Relaxed structures from a DFT study of Li on Sb's site in Sb2Se3 (Pnma)

They can include metastable forms and reference structures, such as a clean host or a free molecule. Learned potentials proposed many of the starting structures, and made any amorphous part.

A periodic cell (LiSb47Se72), relaxed in r2SCAN+rVV10:
120
Lattice="0 11.9659 11.609 0 11.9659 -11.609 -12.0115 0 11.609" pbc="T T T"
Se -0.684 11.016 -7.47
Se -0.617 14.968 -7.296
Sb -1.726 8.946 -5.44
Sb -1.728 12.921 -5.371
Sb -6.336 10.95 -3.808
Se -2.376 7.031 -3.576
Se -2.489 10.91 -3.591
Se -2.52 14.905 -3.582
Se -8.511 10.963 -2.248
Sb -0.361 2.914 -2.109
Sb -0.326 10.95 -1.998
Sb -0.34 14.894 -2.05
Sb -0.348 18.88 -2.03
Sb -0.254 6.949 -1.871
Se -5.353 8.959 -1.503
Se -5.356 12.956 -1.5
Se -5.369 16.946 -1.505
Se -1.519 12.899 -0.657
Se -1.519 16.88 -0.664
Se -1.383 4.955 -0.591
Se -1.498 8.951 -0.599
Se -1.556 20.878 -0.622
Sb -7.759 8.985 -0.453
Sb -7.73 12.959 -0.428
Sb -4.239 6.969 0.425
Sb -4.25 10.958 0.431
Sb -4.215 14.955 0.41
Sb -4.253 18.958 0.431
Se -10.514 10.77 0.568
Se -10.363 14.614 1.223
Se -6.615 6.955 1.489
Se -6.632 10.949 1.495
Se -6.583 14.959 1.478
Li -11.912 12.617 1.873
Se -3.436 4.977 2.245
Se -3.466 8.96 2.238
Se -3.446 12.952 2.229
Se -3.442 16.944 2.226
Se -3.467 20.926 2.246
Se -9.428 13.47 3.119
Se -9.496 8.889 3.477
Se -9.42 17.068 3.671
Sb -5.613 4.983 3.795
Sb -5.638 8.959 3.796
Sb -5.63 12.969 3.783
Sb -5.589 16.942 3.82
Sb -5.633 20.93 3.815
Se -0.613 6.97 4.335
Se -0.633 14.919 4.329
Se -0.635 18.851 4.321
Se -0.649 10.962 4.357
Se -4.469 2.983 5.195
Sb -10.198 6.891 5.241
Se -4.457 6.973 5.175
Se -4.471 10.966 5.158
Se -4.43 14.937 5.168
Se -4.428 18.941 5.183
Se -4.461 22.922 5.17
Sb -10.395 10.833 5.258
Sb -10.206 14.983 5.283
Sb -10.288 19.026 5.503
Sb -1.722 4.936 6.191
Sb -1.673 16.956 6.196
Sb -1.754 12.89 6.29
Se -7.545 0.972 6.442
Se -7.552 4.978 6.432
Se -7.554 8.964 6.409
Sb -1.801 8.991 6.369
Se -7.576 12.956 6.369
Se -7.5 16.945 6.429
Se -7.508 20.921 6.443
Se -11.257 9.054 7.091
Se -11.331 4.956 7.309
Se -11.356 12.908 7.264
Se -11.375 16.926 7.323
Sb -6.377 10.963 7.734
Sb -6.366 14.921 7.746
Sb -6.402 2.977 7.798
Sb -6.371 6.968 7.792
Sb -6.319 18.932 7.817
Se -2.545 6.944 8.069
Se -2.507 10.961 8.126
Se -2.533 14.945 8.092
Se -8.526 10.963 9.347
Se -8.515 14.933 9.343
Se -8.511 18.924 9.341
Se -8.57 2.975 9.399
Se -8.528 6.972 9.374
Sb -0.249 10.933 9.843
Se -5.356 8.974 10.098
Se -5.331 12.95 10.117
Se -5.333 16.929 10.083
Se -1.439 12.952 11.095
Sb -7.712 16.941 11.145
Sb -7.736 4.975 11.193
Sb -7.737 8.971 11.165
Sb -7.721 12.946 11.153
Sb -4.248 10.965 12.032
Sb -4.224 14.939 12.03
Se -10.45 10.945 12.24
Se -10.45 14.876 12.21
Se -10.446 18.808 12.172
Se -10.442 6.965 12.31
Se -6.633 6.973 13.096
Se -6.623 10.961 13.109
Se -6.602 14.942 13.088
Sb -11.679 20.831 13.44
Sb -11.647 16.858 13.529
Sb -11.631 8.959 13.602
Sb -11.638 12.92 13.608
Sb -11.602 4.954 13.829
Se -3.465 12.958 13.851
Se -9.471 16.861 15.118
Se -9.479 8.975 15.216
Se -9.477 12.921 15.175
Sb -5.632 12.962 15.417
Sb -10.263 10.956 16.978
Sb -10.277 14.905 17.012
Se -11.373 12.947 18.946
Se -11.39 8.977 18.956

A periodic cell (LiSb23Se36), relaxed in HSE06:
60
Lattice="0 0 -11.609 0 -11.9659 0 -12.0115 0 0" pbc="T T T"
Sb -4.241 -8.946 -11.213
Sb -4.285 -4.937 -11.202
Sb -4.279 -0.951 -11.208
Se -10.511 -1.245 -11.037
Se -10.458 -5.16 -10.93
Se -10.375 -9.334 -10.36
Se -6.58 -8.949 -10.148
Se -6.62 -4.975 -10.125
Se -6.622 -0.986 -10.131
Sb -11.688 -3.116 -9.778
Li -11.815 -11.38 -9.687
Se -3.484 -10.938 -9.417
Sb -11.637 -7.094 -9.428
Se -3.457 -6.955 -9.413
Se -3.481 -2.968 -9.411
Se -9.48 -10.435 -8.445
Se -9.599 -3.057 -8.048
Se -9.494 -6.923 -7.936
Sb -5.613 -10.901 -7.835
Sb -5.558 -6.918 -7.816
Sb -5.593 -2.945 -7.83
Se -0.732 -0.884 -7.41
Se -0.652 -8.946 -7.234
Se -0.65 -5.019 -7.221
Se -4.503 -0.933 -6.458
Se -4.479 -8.934 -6.431
Se -4.456 -4.925 -6.438
Sb -10.279 -8.949 -6.257
Sb -10.454 -1.108 -6.346
Sb -10.281 -4.969 -6.212
Sb -1.682 -6.947 -5.448
Sb -1.764 -11.001 -5.307
Sb -1.798 -2.91 -5.312
Se -7.61 -10.992 -5.212
Se -7.55 -6.991 -5.169
Se -7.555 -3.002 -5.178
Se -11.322 -2.821 -4.488
Se -11.415 -10.973 -4.283
Se -11.382 -7.002 -4.289
Sb -6.468 -9.008 -3.86
Sb -6.426 -1.003 -3.853
Sb -6.423 -4.986 -3.778
Se -2.533 -8.986 -3.555
Se -2.369 -4.89 -3.581
Se -2.456 -0.999 -3.508
Se -8.558 -8.973 -2.197
Se -8.547 -4.977 -2.219
Se -8.524 -0.971 -2.221
Sb -0.389 -9.054 -2.146
Sb -0.293 -5.021 -1.898
Sb -0.246 -1.003 -1.795
Se -5.378 -10.948 -1.481
Se -5.384 -6.956 -1.518
Se -5.394 -2.969 -1.513
Se -1.43 -6.994 -0.64
Se -1.537 -3.026 -0.615
Se -1.409 -10.989 -0.538
Sb -7.726 -10.94 -0.425
Sb -7.717 -6.953 -0.437
Sb -7.765 -2.936 -0.444

A periodic cell (LiSb23Se36, charge -1, net moment 1 μB), relaxed in HSE06:
60
Lattice="0 0 -11.609 0 -11.9659 0 -12.0115 0 0" pbc="T T T"
Sb -4.259 -8.951 -11.169
Sb -4.309 -4.973 -11.199
Sb -4.261 -0.987 -11.162
Se -10.391 -8.78 -11.08
Se -10.417 -1.189 -11.093
Se -10.459 -4.99 -10.95
Li -11.422 -10.956 -10.131
Se -6.629 -8.982 -10.137
Se -6.622 -4.989 -10.086
Se -6.632 -1.009 -10.136
Sb -11.654 -6.997 -9.748
Sb -11.656 -2.973 -9.75
Se -3.508 -10.964 -9.384
Se -3.485 -6.987 -9.388
Se -3.481 -2.976 -9.388
Se -9.662 -10.959 -8.121
Se -9.565 -6.983 -8.03
Se -9.569 -2.98 -8.037
Sb -5.627 -10.941 -7.785
Sb -5.602 -6.942 -7.797
Sb -5.596 -2.97 -7.798
Se -0.706 -8.966 -7.225
Se -0.72 -4.969 -7.198
Se -0.71 -0.981 -7.214
Se -4.453 -4.957 -6.45
Sb -10.304 -9.044 -6.367
Se -4.465 -8.954 -6.441
Se -4.465 -0.957 -6.436
Sb -10.301 -0.905 -6.386
Sb -10.37 -4.98 -6.227
Sb -1.721 -7.009 -5.37
Sb -1.711 -10.946 -5.29
Sb -1.724 -2.912 -5.346
Se -7.519 -7.036 -5.163
Se -7.513 -3.034 -5.168
Se -7.505 -11.018 -5.141
Se -11.35 -10.967 -4.275
Se -11.393 -6.966 -4.274
Se -11.398 -2.998 -4.244
Sb -6.358 -9.01 -3.817
Sb -6.422 -5.029 -3.769
Sb -6.353 -1.053 -3.817
Se -2.542 -4.975 -3.556
Se -2.477 -8.982 -3.495
Se -2.479 -0.961 -3.486
Se -8.487 -8.986 -2.23
Se -8.558 -5.003 -2.233
Se -8.487 -1.018 -2.236
Sb -0.403 -4.985 -2.103
Sb -0.348 -8.974 -1.892
Sb -0.334 -1.011 -1.898
Se -5.37 -10.977 -1.487
Se -5.37 -6.972 -1.482
Se -5.379 -3.017 -1.488
Se -1.535 -6.973 -0.62
Se -1.534 -2.986 -0.627
Se -1.385 -10.968 -0.458
Sb -7.713 -10.996 -0.434
Sb -7.755 -7.039 -0.438
Sb -7.761 -2.978 -0.443

A periodic cell (LiSb23Se36, charge -2), relaxed in HSE06:
60
Lattice="0 0 -11.609 0 -11.9659 0 -12.0115 0 0" pbc="T T T"
Sb -4.261 -8.944 -11.172
Sb -4.321 -4.97 -11.206
Sb -4.262 -0.983 -11.165
Se -10.392 -8.803 -11.092
Se -10.413 -1.221 -11.111
Se -10.463 -5.018 -10.976
Li -11.39 -10.983 -10.097
Se -6.643 -8.976 -10.146
Se -6.634 -4.984 -10.088
Se -6.643 -1.003 -10.147
Sb -11.598 -7.021 -9.716
Sb -11.607 -2.999 -9.73
Se -3.535 -10.958 -9.379
Se -3.505 -6.982 -9.386
Se -3.499 -2.969 -9.388
Se -9.661 -10.979 -8.089
Se -9.547 -6.979 -7.997
Se -9.556 -3.01 -8.019
Sb -5.657 -10.934 -7.782
Sb -5.626 -6.933 -7.804
Sb -5.619 -2.967 -7.806
Se -0.678 -8.968 -7.217
Se -0.692 -4.977 -7.182
Se -0.684 -0.997 -7.21
Se -4.481 -8.948 -6.454
Se -4.465 -4.95 -6.467
Se -4.483 -0.95 -6.449
Sb -10.282 -9.086 -6.327
Sb -10.283 -0.929 -6.344
Sb -10.339 -5.011 -6.198
Sb -1.716 -7.022 -5.372
Sb -1.724 -2.91 -5.355
Sb -1.724 -10.95 -5.28
Se -7.512 -3.023 -5.153
Se -7.5 -11.006 -5.127
Se -7.517 -7.024 -5.149
Se -11.36 -10.971 -4.301
Se -11.414 -6.969 -4.259
Se -11.425 -3.003 -4.239
Sb -6.345 -8.998 -3.81
Sb -6.34 -1.048 -3.811
Sb -6.421 -5.02 -3.75
Se -2.568 -4.974 -3.568
Se -2.492 -8.99 -3.501
Se -2.491 -0.946 -3.493
Se -8.482 -8.982 -2.235
Se -8.565 -4.998 -2.235
Se -8.483 -1.012 -2.24
Sb -0.431 -4.964 -2.111
Sb -0.345 -8.947 -1.879
Sb -0.329 -0.987 -1.886
Se -5.378 -10.97 -1.48
Se -5.39 -6.965 -1.469
Se -5.394 -3.011 -1.48
Se -1.55 -6.969 -0.614
Se -1.546 -2.963 -0.629
Sb -7.725 -10.99 -0.426
Se -1.387 -10.952 -0.437
Sb -7.79 -7.045 -0.425
Sb -7.79 -2.966 -0.435

A periodic cell (LiSb23Se36), relaxed in DD-RSH-CAM:
60
Lattice="0 0 -11.609 0 -11.9659 0 -12.0115 0 0" pbc="T T T"
Sb -4.233 -8.947 -11.214
Sb -4.279 -4.939 -11.202
Sb -4.271 -0.951 -11.208
Se -10.506 -1.241 -11.038
Se -10.46 -5.16 -10.933
Se -10.371 -9.349 -10.358
Se -6.581 -8.949 -10.143
Se -6.623 -4.975 -10.118
Se -6.624 -0.985 -10.124
Sb -11.698 -3.113 -9.779
Li -11.827 -11.381 -9.688
Se -3.477 -10.937 -9.411
Sb -11.647 -7.104 -9.429
Se -3.45 -6.955 -9.406
Se -3.474 -2.968 -9.405
Se -9.474 -10.445 -8.442
Se -9.59 -3.05 -8.054
Se -9.491 -6.923 -7.943
Sb -5.623 -10.9 -7.834
Sb -5.566 -6.916 -7.812
Sb -5.601 -2.943 -7.827
Se -0.735 -0.883 -7.413
Se -0.654 -8.949 -7.237
Se -0.654 -5.016 -7.228
Se -4.503 -0.931 -6.451
Se -4.48 -8.934 -6.421
Se -4.455 -4.923 -6.428
Sb -10.273 -8.949 -6.253
Sb -10.446 -1.098 -6.35
Sb -10.277 -4.965 -6.212
Sb -1.691 -6.946 -5.446
Sb -1.771 -11 -5.31
Sb -1.801 -2.912 -5.32
Se -7.613 -10.993 -5.224
Se -7.551 -6.99 -5.179
Se -7.555 -3.004 -5.186
Se -11.318 -2.821 -4.485
Se -11.413 -10.972 -4.277
Se -11.379 -7 -4.285
Sb -6.461 -9.008 -3.866
Sb -6.418 -1.003 -3.858
Sb -6.414 -4.986 -3.78
Se -2.537 -8.981 -3.551
Se -2.371 -4.891 -3.574
Se -2.463 -0.999 -3.505
Se -8.568 -8.972 -2.202
Se -8.554 -4.976 -2.226
Se -8.532 -0.969 -2.228
Sb -0.383 -9.055 -2.147
Sb -0.281 -5.026 -1.893
Sb -0.238 -0.999 -1.796
Se -5.375 -10.947 -1.488
Se -5.382 -6.955 -1.526
Se -5.392 -2.969 -1.521
Se -1.43 -6.998 -0.631
Se -1.536 -3.025 -0.61
Se -1.41 -10.988 -0.53
Sb -7.731 -10.94 -0.425
Sb -7.724 -6.954 -0.437
Sb -7.772 -2.936 -0.445

A periodic cell (LiSb23Se36, charge -1, net moment 1 μB), relaxed in DD-RSH-CAM:
60
Lattice="0 0 -11.609 0 -11.9659 0 -12.0115 0 0" pbc="T T T"
Sb -4.252 -8.952 -11.169
Sb -4.302 -4.974 -11.197
Sb -4.254 -0.988 -11.162
Se -10.389 -8.786 -11.088
Se -10.413 -1.188 -11.099
Se -10.463 -4.992 -10.956
Li -11.428 -10.957 -10.132
Se -6.63 -8.983 -10.129
Se -6.626 -4.989 -10.078
Se -6.634 -1.008 -10.129
Sb -11.667 -2.971 -9.751
Sb -11.663 -7.002 -9.749
Se -3.503 -10.964 -9.377
Se -3.479 -6.986 -9.38
Se -3.473 -2.977 -9.381
Se -9.657 -10.958 -8.128
Se -9.559 -6.983 -8.035
Se -9.563 -2.98 -8.043
Sb -5.639 -10.94 -7.782
Sb -5.612 -6.941 -7.792
Sb -5.604 -2.97 -7.793
Se -0.707 -8.966 -7.229
Se -0.719 -4.967 -7.205
Se -0.711 -0.979 -7.218
Sb -10.298 -9.043 -6.362
Se -4.464 -8.954 -6.435
Se -4.452 -4.956 -6.44
Se -4.464 -0.955 -6.429
Sb -10.295 -0.906 -6.382
Sb -10.361 -4.98 -6.227
Sb -1.727 -7.007 -5.371
Sb -1.716 -10.946 -5.293
Sb -1.731 -2.914 -5.348
Se -7.521 -7.038 -5.17
Se -7.515 -3.035 -5.175
Se -7.507 -11.021 -5.149
Se -11.349 -10.967 -4.27
Se -11.392 -6.968 -4.27
Se -11.396 -2.996 -4.24
Sb -6.349 -9.012 -3.822
Sb -6.415 -5.029 -3.772
Sb -6.343 -1.054 -3.822
Se -2.544 -4.974 -3.551
Se -2.484 -8.979 -3.493
Se -2.486 -0.961 -3.483
Se -8.493 -8.987 -2.238
Se -8.566 -5.002 -2.239
Se -8.493 -1.016 -2.244
Sb -0.392 -4.984 -2.105
Sb -0.343 -8.975 -1.89
Sb -0.328 -1.006 -1.897
Se -5.366 -10.977 -1.494
Se -5.368 -6.971 -1.49
Se -5.377 -3.018 -1.496
Se -1.535 -6.972 -0.612
Se -1.534 -2.984 -0.62
Sb -7.718 -10.994 -0.436
Se -1.386 -10.967 -0.446
Sb -7.762 -7.04 -0.438
Sb -7.768 -2.976 -0.443

A periodic cell (LiSb23Se36, charge -2), relaxed in DD-RSH-CAM:
60
Lattice="0 0 -11.609 0 -11.9659 0 -12.0115 0 0" pbc="T T T"
Sb -4.254 -8.946 -11.173
Sb -4.314 -4.971 -11.204
Sb -4.255 -0.983 -11.166
Se -10.392 -8.808 -11.096
Se -10.412 -1.219 -11.114
Se -10.467 -5.02 -10.98
Li -11.4 -10.984 -10.096
Se -6.644 -8.977 -10.138
Se -6.638 -4.984 -10.081
Se -6.645 -1.003 -10.14
Sb -11.612 -7.025 -9.717
Sb -11.621 -2.998 -9.731
Se -3.53 -10.959 -9.373
Se -3.499 -6.982 -9.379
Se -3.492 -2.97 -9.381
Se -9.656 -10.978 -8.096
Se -9.542 -6.98 -8.004
Se -9.551 -3.01 -8.026
Sb -5.668 -10.934 -7.778
Sb -5.635 -6.932 -7.798
Sb -5.627 -2.966 -7.8
Se -0.68 -8.969 -7.221
Se -0.694 -4.976 -7.189
Se -0.686 -0.994 -7.214
Se -4.464 -4.948 -6.457
Se -4.48 -8.947 -6.446
Se -4.482 -0.947 -6.441
Sb -10.277 -9.083 -6.324
Sb -10.278 -0.931 -6.342
Sb -10.333 -5.011 -6.199
Sb -1.723 -7.021 -5.373
Sb -1.731 -2.912 -5.356
Sb -1.728 -10.949 -5.282
Se -7.52 -7.026 -5.157
Se -7.513 -3.024 -5.161
Se -7.503 -11.007 -5.136
Se -11.356 -10.972 -4.297
Se -11.41 -6.971 -4.257
Se -11.421 -3.002 -4.238
Sb -6.336 -8.999 -3.815
Sb -6.414 -5.02 -3.753
Sb -6.331 -1.048 -3.816
Se -2.569 -4.973 -3.564
Se -2.497 -8.987 -3.498
Se -2.495 -0.947 -3.489
Se -8.488 -8.983 -2.243
Se -8.572 -4.998 -2.241
Se -8.489 -1.01 -2.247
Sb -0.419 -4.963 -2.111
Sb -0.335 -8.949 -1.876
Sb -0.319 -0.984 -1.884
Se -5.373 -10.97 -1.487
Se -5.389 -6.965 -1.476
Se -5.392 -3.011 -1.488
Se -1.549 -6.968 -0.607
Se -1.545 -2.961 -0.623
Sb -7.729 -10.989 -0.427
Se -1.386 -10.952 -0.427
Sb -7.797 -7.045 -0.425
Sb -7.797 -2.964 -0.435
